formula, space group, system, theory, remark, result, measured
Hf4S, P2/c, -, r²SCAN, -, ρλ figure of merit 25.0 10⁻¹⁶ Ω m²; ρ0λ along the optimal transport axis 19.5 10⁻¹⁶ Ω m²; ρλ along the worst axis 29.4 10⁻¹⁶ Ω m²; transport spin polarisation Pt (negative for minority spin) 0.00 %, -
stannite CdCu2SiTe4, -, -, "HSE06 with independent particles, at long wavelengths", -, static-limit birefringence Δn(0) at the HSE06 independent-particle level 0.072; long-wavelength refractive index (HSE06-IPA) 2.94, -
B2CeClO4, #2, -, HSE06+D3, -, magnetization M 0.1 μ_B/atom, -
Sc3Se2Si, #15, -, isotropic Eliashberg theory in r2SCAN, -, Tc (isotropic Migdal–Eliashberg) 0.0 K, -
ilmenite-type MgGeO3, R-3, -, r²SCAN, -, "r2SCAN full-QHA average linear CTE at room temperature 7.5 10⁻⁶/K; proportion of the positive part of the thermal expansion coefficient α at room temperature cancelled by phonons with Grüneisen parameter γ < 0, from the r2SCAN functional 0.00 %", "linear thermal expansion coefficient = 7.77 10⁻⁶/K (333 K, X-ray powder diffraction)"
N4PbSiZn2, #31, -, r²SCAN, -, magnetization M 0.0 μ_B/atom, -
AsCs6Rb, #15, -, r²SCAN, the magnetic order is undecided, maximum on-site magnetic moment 0.04 μB; saturation magnetisation μ_0M_s 0.01 T; abs(P(EF)) 15 %, -
warwickite-type BMgO4Sc, -, -, HSE06, -, theoretical smallest valence-to-conduction band separation at the same k-point 6.42 eV, -
N4PbSnZn2, #31, -, HSE06, -, magnetization M 0.0 μ_B/atom, -
magnesium hafnate, #148, temperature: 300, Boltzmann equation in r2SCAN, -, "lattice thermal conductivity (κxx + κyy + κzz)/3 at room temperature (r2SCAN, BTE) 9.40 W/mK; κ_lat along the lowest-conductivity axis (T = 300 K, r²SCAN) 9.34 W/mK; lattice thermal conductivity anisotropy ratio κ_max/κ_min at room temperature (BTE, r2SCAN) 1.02; mean ratio of phonon line width to phonon frequency at room temperature (DFT-BTE, r2SCAN) 1.74 %; Wigner coherence term as a fraction of the total lattice thermal conductivity at room temperature (r2SCAN, Boltzmann transport) 3.32 %", -
CCr4Ga2N, #164, -, r²SCAN, -, modulus of rigidity 105 GPa; Young's modulus E 254 GPa, -
La2PPt3, #69, -, r²SCAN, -, E_form -1.3 eV per atom, -
Y3AsSe2, Immm, (010) surface, r²SCAN, -, surface energy σ 0.6 J/m², -
AlCu2InS2Se2, #1, -, r2SCAN+rVV10, -, "lattice contribution to the thermal conductivity at room temperature, maximized over direction (Boltzmann equation, r2SCAN functional) 5.57 W/mK", -
MgSb2Se4, #36, -, HSE06, -, theoretical band-gap energy 1.6 eV, -
GaGeO3, #162, -, Boltzmann equation in r2SCAN, -, "Wigner coherence term as a fraction of the total lattice thermal conductivity at 600 K (r2SCAN, Boltzmann transport) 4.00 %; lattice thermal conductivity anisotropy ratio κ_max/κ_min at 600 K (BTE, r2SCAN) 1.50; smallest eigenvalue of the κL tensor at 600 K (r2SCAN-BTE) 8.73 W/mK; mean ratio of phonon line width to phonon frequency at 600 K (DFT-BTE, r2SCAN) 3.00 %; mean phonon thermal conductivity at 600 K calculated with the r2SCAN functional 11.64 W/mK", -
B2C2Ca, #140, -, r²SCAN, -, E_form -0.4 eV per atom, -
AlB2BiO6, #5, -, "r2SCAN, of the electrons alone, at long wavelengths", -, birefringence 0.146; index of refraction (n) 1.724, -
GeS4Zn2, #82, -, HSE06, -, "hole Fermi surface complexity factor (HSE06) 1.8; smallest eigenvalue of the HSE06 hole effective mass tensor 0.82 m0; maximum effective mass of holes over all directions with the HSE06 hybrid functional 1.07 m0; minimum vertical separation between the two highest valence bands near the VBM (HSE06) 0.04 eV; assured Nv*K* for holes (HSE06) 1.8; assured m*_DOS,h (HSE06) 1.33 m0", -
KPaO3, Pm-3m, -, "r2SCAN with the gap of HSE06, with independent particles", -, imaginary refractive index k of the film at 365 nm 0.00; thin-film refractive index (n) at λ = 365 nm 2.01, -
BeCaFNaO6Si2, #19, -, r²SCAN, -, density ρ 2.98 g/cm3; signed distance to the hull of all other phases (positive above) -19 meV atom⁻¹; E_coh per atom 6.00 eV per atom, "density = 2.948 g/cm³ (leucophanite, calculated from X-ray cell)"
AlAu3Na4, #140, -, r²SCAN, -, atomic volume 22 A^3/atom, -
LaMoO4, #15, -, r²SCAN, -, magnetization M 0.0 μ_B/atom, -
antiperovskite Ca3NTl, -, -, rev-vdW-DF2, -, atomic volume 23 A^3/atom, -